DFT results

Q: What does HSE06 hybrid DFT give for the (010) surface of Pb3Sn2S5 (space group C2/m) (4.2 Å film)?
A: The calculated minimum direct band gap is 2.376 eV.

Q: What does GGA-PBEsol give for the (10-10) surface of Ga3ScAl2N6 (space group P31m) (4.8 Å film)?
A: The calculated minimum direct band gap is 1.730 eV.

Q: What does PBE0@PBE give for a sheet of Bi2Y2Se3Te3 (space group Cm) (layer count 1)?
A: The calculated minimum direct band gap is 2.946 eV.

Q: What does revPBE give for A-type yttrium(III) oxide?
A: The calculated minimum direct band gap is 4.513 eV.
Measurements on Y2O3 (Ia-3) find a band gap of 5.5 eV.

Task: estimate the r2SCAN meta-GGA result for lonsdaleite (carbon) (space group P63/mmc).
Answer: calculated minimum direct band gap 5.240 eV
Experimentally, C (diamond, Fd-3m) has a smallest direct gap of 7.0 eV (approximate, optical spectrum threshold).

Task: estimate the HSE06@PBE result for a (010)-oriented surface of AlGa3P2As2 (space group Cm) (9.8 Å thick film).
Answer: calculated minimum direct band gap 1.983 eV

Q: What does HSE06@PBE give for a (110)-oriented surface of rocksalt strontium monotelluride (11.7 Å thick film)?
A: The calculated minimum direct band gap is 2.174 eV.
As measured, bulk SrTe (Fm-3m) has a smallest direct gap of 3.6 eV (optical spectroscopy).

Q: What does HSE06 hybrid DFT give for GaS (space group R-3m)?
A: The calculated minimum direct band gap is 2.459 eV.
In the lab, GaS (3-layer polytype, R-3m) shows a band gap of 2.55 eV (film, room-temperature photoluminescence).

Q: What does HSE06@PBE give for the (010) surface of SnSiO4 (space group Cmmm) (13.0 Å film)?
A: The calculated minimum direct band gap is 3.166 eV.

Q: What does rev-vdW-DF2 give for a (010)-oriented surface of Ga2InN3 (space group Imm2) (20.0 Å thick film)?
A: The calculated minimum direct band gap is 0.652 eV.

Task: estimate the DFT-LDA result for Tl2ClBr (space group R-3m).
Answer: calculated minimum direct band gap 1.818 eV

Q: What does PBE+D3(BJ) give for Sb2Te3 (antimony tritelluride) (space group Pnma)?
A: The calculated minimum direct band gap is 0.402 eV.

Task: estimate the HSE06@PBE result for In2GaP3 (space group I-4m2).
Answer: calculated minimum direct band gap 1.575 eV

Task: estimate the PBEsol+SOC result for NaCl-type barium monoselenide.
Answer: calculated minimum direct band gap 1.825 eV
In experiments on it, the smallest direct gap is 3.66 eV (NaCl type, single crystal, 2 K, direct gap at X point).

Q: What does PBE0@PBE give for a sheet of Sb2S2BrI (space group Pmn21) (1 layer) (remark: doubtful: the step to a band edge, which was taken from another method's bands, may not hold here)?
A: The calculated minimum direct band gap is 3.323 eV.

Task: estimate the HSE06 hybrid DFT result for a (11-20)-oriented surface of Al2NP (space group P3m1) (5.2 Å thick film).
Answer: calculated minimum direct band gap 2.470 eV